Simulation summary

crystal & symmetry & functional & result & measured \\
\hline
K & Im3̄m & r2SCAN+rVV10 & volume per atom 74.5 Å3/atom & volume 72.23 Å³/atom (78 K, diffraction) \\
KNaBa₂Br₆ & R3 & evGW@r2SCAN & calculated Eg (direct) 7.611 eV & - \\
BaMg2Au2 & I4/mmm & WC & DOS near EF (about ±0.2 eV) 0.471 states/eV per atom & - \\
V₆N & P3̄1m & PET-MAD-S 1.6 (machine-learned potential) & lowest zone-centre optic mode frequency (negative when imaginary) -88.95 1/cm & - \\